Simulation summary

We ran revPBE on TaGaC<sub>2</sub> (P3m1) and found that its V/N is 14.2 Å3/atom.
When Cd<sub>2</sub>ZnS<sub>2</sub>Se (P3m1) is calculated with MACE-MPA-0 (machine-learned potential), the V/N is 25.5 Å3/atom.
When Ni<sub>2</sub>FeMn (I-4m2) (+1.2% biaxial strain in the (001) plane) is calculated with CHGNet 0.3.0 (machine-learned potential) (remark: not the ground state), the V/N is 11.4 Å3/atom.
When α-Ga (-2.4% uniaxial strain along [010]) is calculated with MACE-MPA-0 (machine-learned potential), the V/N is 20.2 Å3/atom. In the lab, unstrained Ga (Cmce) shows a volume of 19.59 Å³/atom (diffraction).
We ran DFT (PBEsol) on Ru<sub>2</sub>P (Pnma) (+0.5% biaxial strain in the (001) plane) and found that its V/N is 13.0 Å3/atom. Experiment gives unstrained Ru2P (Pnma) a volume of 13.09 Å³/atom (diffraction).
When K4AsI (I4/mmm) is calculated with PET-OMAD-S (machine-learned potential), the V/N is 42.7 Å3/atom.
We ran DFT (PBEsol) on ordered PbS<sub>0.5</sub>Se<sub>0.25</sub>Te<sub>0.25</sub> (Cmmm) (+2% uniaxial strain along [010]) and found that its V/N is 28.9 Å3/atom.
We ran PET-OMat-S (machine-learned potential) on ordered Ge<sub>0.375</sub>Si<sub>0.625</sub> (Cm) (+1.5% uniaxial strain along [100]) and found that its V/N is 21.8 Å3/atom.
We ran DFT (PBE) on GaB<sub>2</sub>P<sub>3</sub> (I-4m2) and found that its V/N is 14.4 Å3/atom.
When ordered Sn<sub>0.5</sub>Ge<sub>0.5</sub>Te (R3m) (+2% biaxial strain in the (0001) plane) is calculated with DFT (PBEsol), the V/N is 29.2 Å3/atom.
When Mo2S3Te (P3m1) (-1% uniaxial strain along [11-20]) is calculated with DFT-LDA, the V/N is 18.5 Å3/atom.
When Ba<sub>2</sub>CsAsBr<sub>2</sub> (P-6m2) (+1.5% biaxial strain in the (0001) plane) is calculated with r2SCAN meta-GGA, the V/N is 42.3 Å3/atom.
When PbSi<sub>3</sub>CGe<sub>3</sub> (Cm) is calculated with DFT (PBEsol), the V/N is 19.8 Å3/atom.
When RbCa2AsSe (I-4m2) is calculated with DFT (PBEsol), the V/N is 38.8 Å3/atom.
When L12 Ni<sub>3</sub>Pt (Pm-3m) (at 2 GPa) is calculated with MEAM (force field), the V/N is 11.8 Å3/atom.
We ran SevenNet-0 (machine-learned potential) on VP<sub>2</sub>O<sub>7</sub> (P2<sub>1</sub>) and found that its V/N is 13.3 Å3/atom. In the lab, it shows a volume of 12.38 Å³/atom (diffraction).
We ran DFT-LDA on SrMg2As2 (P-3m1) and found that its V/N is 23.9 Å3/atom.
When PtSi (P2<sub>1</sub>3) is calculated with DFT (PBE), the V/N is 15.2 Å3/atom. In the lab, PtSi (Pnma) shows a volume of 14.79 Å³/atom (diffraction).
When Er (Fm-3m) is calculated with MACE-MPA-0 (machine-learned potential), the V/N is 30.7 Å3/atom. In the lab, Er (P63/mmc) shows a volume of 30.50 Å³/atom (43 K, diffraction).
When YFeO3 (Pm-3m) is calculated with DFT (PBE), the V/N is 10.7 Å3/atom. In the lab, YFeO3 (Pnma) shows a volume of 11.19 Å³/atom (diffraction).
We ran DFT (PBEsol) on TiGa<sub>3</sub>In<sub>2</sub>Sb<sub>6</sub> (Pmm2) and found that its V/N is 30.9 Å3/atom.
When cubic TiSrO<sub>3</sub> (Pm-3m) is calculated with DFT (PBEsol), the V/N is 11.9 Å3/atom. Measurements on it find a volume of 11.85 Å³/atom (diffraction).
We ran DFT (PBEsol) on ordered W<sub>0.25</sub>Mo<sub>0.75</sub>Ru<sub>3</sub> (Pmm2) (-2% uniaxial strain along [001]) and found that its V/N is 13.7 Å3/atom.
We ran PET-OMat-S (machine-learned potential) on CaTe (P6<sub>3</sub>/mmc) and found that its V/N is 33.2 Å3/atom. Experiment gives CaTe (Fm-3m) a volume of 31.93 Å³/atom (diffraction).
We ran PET-OMAD-S (machine-learned potential) on Si8C7Ge (Pm) (+1% biaxial strain in the (001) plane) and found that its V/N is 11.6 Å3/atom.
When MnCoNiGe (F-43m) is calculated with DFT (PBEsol), the V/N is 11.6 Å3/atom.
When tetragonal PbO is calculated with rev-vdW-DF2, the V/N is 20.5 Å3/atom. In the lab, it shows a volume of 19.88 Å³/atom (300 K, diffraction).
We ran DFT (PBEsol) on AlIn<sub>2</sub>P<sub>3</sub> (P3m1) and found that its V/N is 23.7 Å3/atom.
We ran DFT (PBE) on Al<sub>4</sub>YPr (F-43m) (+1% biaxial strain in the (001) plane) and found that its V/N is 21.2 Å3/atom.
When CaB<sub>6</sub> (Pm-3m) is calculated with DFT (PBE), the V/N is 10.2 Å3/atom. In the lab, it shows a volume of 10.21 Å³/atom (diffraction).
We ran PET-OMat-S (machine-learned potential) on CdPbTe<sub>2</sub> (R-3m) (-0.75% biaxial strain in the (0001) plane) and found that its V/N is 31.8 Å3/atom.
We ran DFT (PBEsol) on 4H-Cu (P6<sub>3</sub>/mmc) (+1.5% uniaxial strain along [11-20]) and found that its V/N is 11.4 Å3/atom. Experiment gives unstrained Cu (Fm-3m) a volume of 11.79 Å³/atom (293 K, diffraction).